Computed values

formula	space group	case	theory	remark	result	measured
monoclinic YAl4N5	C2/m	-	DFT-PBEsol	-	volume per atom 9.7 Å³/atom	-
ScYAl2O6	P-3m1	-	DFT-PBE	-	formation energy per atom -3.24 eV atom⁻¹	-
orthorhombic AlB5P6	Amm2	-	DFT-r2SCAN	-	density of states N(E) averaged over approximately E_F ± 0.4 eV 0.050 states/eV per atom	-
ScAlO3 perovskite	Pnma	-	DFT-PBE	-	static dielectric constant ε_0 20.2	-
rhombohedral ordered Mg0.5Cd0.5S	R3m	+2% isotropic strain within the (0001) plane	DFT-r2SCAN	-	effective mass of electrons 0.21 m_e	-
Cd5SeTe4	R3m	+1.6% biaxial strain in the (0001) plane	DFT-PBEsol	-	E_strained − E_unstrained 3.444 meV atom⁻¹; average in-plane normal stress (+ tensile, − compressive) 1.147 GPa	-
cubic cesium lead bromide	-	under 4.5 GPa pressure	DFT (LDA)	-	directional harmonic mean hole mass ⟨1/m_h*⟩⁻¹ 0.073 m_e	CsPbBr3 (Pnma) at ambient pressure: hole mass = 0.26 m_e (angle-resolved photoelectron spectroscopy)
beta-silicon nitride	-	uniaxial [0001] strain of +2.25%, laterally clamped	DFT-PBE	-	lowest ω_opt(Γ) (< 0 if imaginary) 174.6 cm^-1	-
rhombohedral ordered Sc0.5Al0.5N	R-3m	-	DFT-PBEsol	-	lattice constant a 3.033 Å; c lattice constant 14.70 Å; mass density 4.253 g/cm3; ⟨d_NN⟩ 2.111 Å	-
InAlN2	P3m1	-2% biaxial strain in the (0001) plane	PBEsol+D3	-	computed minimum direct band gap 0.187 eV	Al0.5In0.5N (alloy, wurtzite, P63mc): optical gap = 2.56 eV (film, sputtered on sapphire, degenerate n-type 10^20-10^21 cm-3, Burstein-Moss shifted)
tetragonal La3Si2	P4/mbm	under 2 GPa pressure	DFT (LDA)	-	volume per atom 25.4 Å³/atom	-
Ir4AlGa3	Im-3m	-	DFT-PBE	doubtful	density of states N(E) averaged over approximately E_F ± 0.2 eV 0.356 states/eV per atom	-